Simulation summary

[GGA-PBE] FeCo2Si [Fm-3m] (remark: doubtful): electronic DOS in a window of about ±0.2 eV centered on the Fermi energy = 0.815 states/eV per atom, spin polarization P close to the Fermi level = -55.42 %
[PET-OMAD-S (machine-learned potential)] Sn2S3Te [R-3m], +2% uniaxial deformation along [11-20], cell otherwise fixed: strain energy = 1.900 meV/atom, σ (uniaxial, tension positive) = 1.187 GPa
[GGA-PBE] K2OsCl4Br2 [Imm2], at 0.5 GPa: net spin moment = 0.22 μ_B/atom
[SCAN] Ba2FeTaO6 [P4/mmm], -4.5% uniaxial strain along [110] (remark: not the ground state): net spin moment = 0.47 μ_B/atom
[GGA-PBE] PtSn4 [Ccce]: unit-cell parameter a = 6.538 Å, unit-cell edge length b = 11.59 Å, unit-cell parameter c = 6.532 Å, density = 8.994 g/cm³, avg. NN distance rNN = 2.832 Å [measured: a = 6.421, b = 11.359, c = 6.377 Å (orthorhombic PtSn4 type, single crystal, 300 K, Ccca setting, single-crystal X-ray diffraction, on the paper's own axes)]
[SCAN] magnesium arsenide [Pn-3m], biaxially strained by +0.8% in the (001) plane: cell volume per atom = 23.4 Å³/atom [measured: unstrained Mg3As2 (Pn-3m): volume = 22.70 Å³/atom (diffraction)]
[GGA-PBE] HZO [I4_1/a], +0.5% uniaxial strain parallel to [001]: calculated smallest valence-to-conduction band gap at the same k-point = 4.436 eV
[SevenNet-l3i5 (machine-learned potential)] ZrSiGe2 [P-4m2] (remark: doubtful: it relaxed to a cell whose proportions differ from the given one's by over 8%): stiffness matrix element C11 = 59.45 GPa, stiffness matrix element C12 = 35.63 GPa, stiffness matrix element C13 = 71.35 GPa, stiffness matrix element C33 = 142.0 GPa, stiffness matrix element C44 = -84.66 GPa
[HSE] Sr2TiPbO6 [P4/mmm]: calculated smallest valence-to-conduction band gap at the same k-point = 2.349 eV
[PET-MAD-S 1.6 (machine-learned potential)] Cs2NaSbCl6 [P4/mmm], ordered P4/mmm structure with 33% unlike-atom pairs: cell volume per atom = 31.7 Å³/atom
[GLLB-SC] W3MoS8 [Pmm2] (remark: doubtful): electron effective mass m* = 0.65 m0
[GGA-PBEsol] Co6HfZr2Si6 [C2/m], +1.5% uniaxial strain parallel to [100]: electronic DOS in a window of about ±0.4 eV centered on the Fermi energy = 0.577 states/eV per atom